Simulation summary

crystal, space group, method, remark, result, experiment
ordered Sc0.5In0.25Ga0.25N, Cmmm, r²SCAN, -, ρ 6.052 g/cc; average distance from each atom to its closest neighbor 2.201 angstrom; lattice parameter a 6.336 angstrom; b-axis lattice constant 9.086 angstrom; c-axis length 3.150 angstrom; Ga-site bond length averaged over the 6 nearest neighbours 2.181 angstrom, -
PbCdAg2Te4, I-42m, r²SCAN, -, ρ 6.234 g/cc; average distance from each atom to its closest neighbor 2.801 angstrom; lattice parameter a 6.540 angstrom; c-axis length 13.03 angstrom; Cd-site bond length averaged over the 4 nearest neighbours 2.855 angstrom, -
KN3, P4/mmm, HSE, -, ρ 1.885 g/cc; average distance from each atom to its closest neighbor 1.629 angstrom; lattice parameter a 3.617 angstrom; c-axis length 5.461 angstrom; K-site bond length averaged over the 8 nearest neighbours 2.994 angstrom, KN3 (I4/mcm): density = 2.04 g/cm³ (293 K)
MnFeGa, I4mm, GGA-PBEsol, -, ρ 8.371 g/cc; average distance from each atom to its closest neighbor 2.467 angstrom; lattice parameter a 2.992 angstrom; c-axis length 7.999 angstrom; Fe-site bond length averaged over the 14 nearest neighbours 2.659 angstrom, -
CoAl5Ta2, Cmmm, r²SCAN, not the ground state, ρ 7.520 g/cc; average distance from each atom to its closest neighbor 2.670 angstrom; lattice parameter a 5.386 angstrom; b-axis lattice constant 8.452 angstrom; c-axis length 5.391 angstrom; average distance from Al to its 12 nearest neighbors 2.796 angstrom, -
2H-WS2, P63/mmc, r2SCAN+rVV10, -, ρ 7.566 g/cc; average distance from each atom to its closest neighbor 2.409 angstrom; lattice parameter a 3.173 angstrom; c-axis length 12.48 angstrom; S-site bond length averaged over the 3 nearest neighbours 2.409 angstrom, "density = 7.5 g/cm³ (hexagonal, 298 K), a = 3.159 Å (synchrotron powder XRD)"
ZnNb2Sc, P4/mmm, r²SCAN, -, ρ 6.852 g/cc; average distance from each atom to its closest neighbor 2.808 angstrom; lattice parameter a 3.970 angstrom; c-axis length 4.553 angstrom; Zn-site bond length averaged over the 12 nearest neighbours 2.949 angstrom, -
Al3Se2S2, C2/m, r²SCAN, -, "ρ 3.775 g/cc; average distance from each atom to its closest neighbor 2.454 angstrom; lattice parameter a 11.92 angstrom; b-axis lattice constant 3.578 angstrom; c-axis length 6.324 angstrom; ∠(a, c) of the conventional cell 98.60 deg", -
ordered Mg2Si0.5Ge0.5O4, P3m1, r²SCAN, -, ρ 3.611 g/cc; average distance from each atom to its closest neighbor 1.802 angstrom; lattice parameter a 5.968 angstrom; c-axis length 4.858 angstrom; average distance from Si to its 4 nearest neighbors 1.646 angstrom; average distance from Ge to its 4 nearest neighbors 1.765 angstrom, -
dhcp Pd, -, r²SCAN, -, ρ 11.82 g/cc; average distance from each atom to its closest neighbor 2.754 angstrom; lattice parameter a 2.754 angstrom; c-axis length 9.101 angstrom; shortest Pd nearest-neighbor distance 2.754 angstrom, "Pd (fcc, Fm-3m): density = 11.99 g/cm³ (293.15 K)"
RhCsFrF5, Pmmm, r²SCAN, -, ρ 5.107 g/cc; average distance from each atom to its closest neighbor 2.273 angstrom; lattice parameter a 4.050 angstrom; b-axis lattice constant 6.576 angstrom; c-axis length 6.762 angstrom; average distance from Fr to its 10 nearest neighbors 3.208 angstrom, -
In2CoAgAu2, P-4m2, r²SCAN, not the ground state, ρ 10.41 g/cc; average distance from each atom to its closest neighbor 2.744 angstrom; lattice parameter a 4.175 angstrom; c-axis length 7.230 angstrom; Co-site bond length averaged over the 8 nearest neighbours 2.830 angstrom, -